DFT results

| crystal | symmetry | system | experiment | theory | result |
|---|---|---|---|---|---|
| anti-CdCl2-type cesium oxide | - | (11-20) surface, film thickness 6.2 Å | bulk Cs2O (R-3m): smallest direct gap = 2.2 eV (powder, 4.2 K, optical absorption) | r2SCAN | computed smallest direct gap 1.105 eV |
| MgZnIn4O8 | R3m | - | - | HSE06 | energy of formation -1.76 eV per atom |